DFT results

Formula, Symmetry, Case, observed, Method, Volume [Å³/atom]
TbB (terbium boride), "Cmcm, orthorhombic", -, -, r²SCAN+rVV10, 18.3
In2Li2GeSe6, "Cc, monoclinic", -, "volume = 25.68 Å³/atom (296 K, diffraction)", r²SCAN+rVV10, 25.8
rhombohedral boron carbide, -, -, -, r²SCAN, 7.4
InGa3O6 (indium gallium oxide), "Cm, monoclinic", -, -, r²SCAN, 11.7
La2NiZn intermetallic, "P21/m, monoclinic", -, -, r²SCAN, 25.4
Zn3BeSe4, P-43m, -, -, r²SCAN+rVV10, 21.0
Mn7Sb10O18I8, "P-1, triclinic", -, -, r²SCAN+U+rVV10, 21.4
yttrium fluoroselenide, "P63/mmc, hexagonal", -, YSeF (Pnma): volume = 21.28 Å³/atom (diffraction), r²SCAN, 21.4
Ca2TiO4 (calcium titanium oxide), "I4/mmm, tetragonal", -, -, r²SCAN+rVV10, 12.3
InAsSe, Pnma, -, -, r²SCANh, 28.4
BaGeTeO6, "P312, trigonal", -, -, r²SCAN+rVV10, 14.5
indium tellurate, "P42/mnm, tetragonal", -, -, r²SCAN, 12.4
TiV7 intermetallic, "R-3m, rhombohedral", -, -, r²SCAN, 14.1
Cu7RuV8O32 (copper ruthenium vanadium oxide), "P1, triclinic", -, -, HSE06+D3, 10.5
Zn2OS, I-42d, -, -, r²SCANh, 15.2
Co8Ni23Cu, P4/mmm, -, -, r²SCAN, 10.7
V5Si3, I4/mcm, -, volume = 13.21 Å³/atom (diffraction), r²SCAN, 13.0
MgAg2GeO4, "I-4, tetragonal", -, -, r²SCAN+rVV10, 13.6
Au32C (gold carbide), "Pm-3m, cubic", nonmagnetic calculation, -, r²SCAN, 17.3
CuCd2InSe4 (copper cadmium indium selenide), "I-42m, tetragonal", -, -, HSE06, 26.9
SnC6P2H18Cl4, "P21/c, monoclinic", -, "volume = 11.98 Å³/atom (188 K, diffraction)", r²SCAN, 12.5
Ba6Tb2Al4O15, P2/c, -, -, r²SCAN, 15.8
CuMg3O4 (copper magnesium oxide), "Pm-3m, cubic", -, -, HSE06, 9.3
Gd2RuCd intermetallic, "P4/mmm, tetragonal", -, -, r²SCAN, 23.4